rhombohedral In₈Al₁₅GeP₂₄ (space group R3) was studied in DFT-PBEsol (remark: doubtful), where its max. atomic spin moment ms equals 0.029 μB.
Within r²SCAN+rVV10, a (001) slab of monoclinic UPb₂TeO₈ (space group P2₁/c) (7.9-Å-thick slab) is found to have a VBM depth below vacuum of 6.16 eV.
GeTe (space group P3m1) was studied in DFT-HSE06, where its calculated band gap equals 0.00 eV. Experiment gives GeTe (distorted rock salt, R3m) a band gap of 0.6 eV.
Within DFT-r2SCAN, orthorhombic SrYAgSSe₂ (space group Cmcm) is found to have a mean atomic volume of 24.6 Å3/atom.
Within HISS, Sc3GeTe2 (space group Fddd) is found to have a calculated band gap of 0.00 eV.
A neutral native Ba interstitial in tetragonal Ba₄SrAu₂O₈ (space group I4/mmm) (30-atom supercell) was studied in DFT-r2SCAN, where its maximum change in position of a host atom equals 0.661 Å.
A neutral Sb vacancy (8-fold site) in Zr3Pt4Sb4 (space group I-42m) (33-atom cell) was studied in DFT-PBEsol (remark: doubtful), where its net spin magnetic moment per cell equals 0.404 μB and its max. atomic spin moment ms equals 0.036 μB.
A (110) slab of tetragonal IrCu₈ (space group I4/mmm) (10.8-Å-thick slab) was studied in rMS-RPBEl, where its near-Fermi-level density of states (DOS, window half-width ≈ 0.2 eV) equals 0.474 states/eV per atom.
A (112̄0) slab of rhombohedral BaMg₂Ag₄Zn (space group R3̄m) (6.9-Å-thick slab) was studied in DFT-HSE06, where its near-Fermi-level density of states (DOS, window half-width ≈ 0.2 eV) equals 0.430 states/eV per atom.
orthorhombic TaNb₂Mo₃ (space group Pmma) was studied in DFT-r2SCAN, where its near-Fermi-level density of states (DOS, window half-width ≈ 0.4 eV) equals 0.721 states/eV per atom.
Within DFT-PBEsol, orthorhombic SrMn₂SiGe (space group Cmcm) (remark: doubtful: it relaxed to a cell whose proportions differ from the given one's by over 8%) is found to have a net magnetic moment μ of 0.79 μB per atom.
Within N12, Ta substituting for Y in YSc4Hf (space group Amm2) (1 in 6) is found to have a near-Fermi-level density of states (DOS, window half-width ≈ 0.4 eV) of 1.531 states/eV per atom.
Within DFT-PBEsol, a (001) slab of Fe₂PdNi₆ (film thickness ~7 Å, plane indexed on the ordered lattice, Mn replacing the outermost Ni atoms) is found to have a calculated band gap of 0.00 eV.
A (100) slab of orthorhombic HfZrSn (space group Pnma) (11.7-Å-thick slab) was studied in r²SCAN+SOC, where its vacuum work function equals 3.67 eV.
Within DFT-r2SCAN, a (010) slab of monoclinic YWO₄ (space group C2/c) (10.9-Å-thick slab) is found to have a vacuum work function of 3.45 eV.
tetragonal KMnTe₂ (space group I4̄m2) was studied in vdW-DF-C09, where its net magnetic moment μ equals 1.00 μB per atom.
Within PET-MAD-S 1.6 (machine-learned potential), Zn2SiF8 (space group C2/m) is found to have a Voigt–Reuss–Hill shear modulus of 28.45 GPa, a polycrystalline Young's modulus (Hill) of 76.20 GPa, an isotropic Poisson ratio (VRH) of 0.339, a longitudinal wave speed cL in a polycrystal of 5.181 km s⁻¹, a S-wave velocity of the polycrystalline material of 2.555 km s⁻¹ and a Debye temperature from elastic constants of 386.7 K.
tetragonal NdFe₂Si₂ (space group I4/mmm) was studied in PBEsol+DMFT, where its largest paramagnetic-state d-shell local moment at long times equals 0.328 μB, its instantaneous d-shell moment (maximum over sites) equals 1.718 μB and its quasiparticle mass enhancement factor m*/mb equals 1.377.
Within DFT-r2SCAN, Si substituting for Sn in ZrNbSn (space group I4/mmm) (1 in 10) is found to have an a of 4.026 Å, a cell length c of 15.50 Å, a mean dopant-site bond length (CN = 9) of 2.795 Å and a relative change in mean atomic volume of -1.500 %.
Within DFT-HSE06, the (110) surface of PbSe2 (space group Pa-3) (10.1 Å film) (remark: doubtful: it includes the strain energy of another functional's geometry) is found to have a specific surface energy of 0.29 J/m^2.
Pt incorporated on the Ni sublattice in monoclinic Li₂NiCuO₄ (space group P2/m) (sublattice concentration 1/4) was studied in DFT-HSE06, where its ΔE_sub equals 0.72 eV.
Within DFT-r2SCAN, Hf incorporated on the Ta sublattice (site 3 of 3) in tetragonal Ta₅Ru₃ (space group P4/mmm) (sublattice concentration 1/20) is found to have an a of 3.174 Å, a cell length c of 13.02 Å, a mean dopant-site bond length (CN = 14) of 2.988 Å and a relative change in mean atomic volume of 0.665 %.
Within optB88-vdW, Mn substituting for Ir in Y2Ir3Zn (space group R-3m) (1 in 12) (remark: doubtful: it includes the strain energy of another functional's geometry) is found to have a ΔE_sub of 0.91 eV.
Within DFT-HSE06, the (10-11) surface of Pd2AuBi4 (space group R-3m) (11.8 Å film) is found to have a calculated band gap of 0.00 eV.
Within DFT-PBEsol, Bi incorporated on the Pb sublattice in hexagonal Sc₅Pb₃ (space group P6₃/mcm) (sublattice concentration 1/12) is found to have a ΔE_sub of -0.40 eV.
Cs incorporated on the Rb sublattice in orthorhombic RbKPtTe₂ (space group Imm2) (sublattice concentration 1/8) was studied in DFT-PBEsol, where its ΔE_sub equals -0.03 eV.
Al incorporated on the Sc sublattice in rock-salt ScSe (sublattice concentration 1/16) was studied in TM (remark: doubtful: it includes the strain energy of another functional's geometry), where its ΔE_sub equals 2.50 eV.
Within DFT-r2SCAN, a (112̄0) slab of rhombohedral Mn₃Co₃Si₂ (space group R3m) (3.9-Å-thick slab) is found to have a specific surface energy of 1.78 J/m^2.
Within DFT-PBEsol, orthorhombic BaYNO (space group Pca2₁) is found to have a B0 of 74 GPa.
CeNiB4 (space group I4/mmm) was studied in DFT-PBEsol, where its near-Fermi-level density of states (DOS, window half-width ≈ 0.4 eV) equals 0.876 states/eV per atom.
A neutral Ca vacancy (site 2 of 2) in Ca3Pd4Al4 (space group I-42m) (33-atom cell) was studied in optB88-vdW, where its near-Fermi-level density of states (DOS, window half-width ≈ 0.4 eV) equals 0.481 states/eV per atom.
Within r²SCAN+SOC, Si incorporated on the Nb sublattice in beta-Nb₂C (space group P3̄1m) (sublattice concentration 1/18) is found to have a near-Fermi-level density of states (DOS, window half-width ≈ 0.4 eV) of 0.408 states/eV per atom.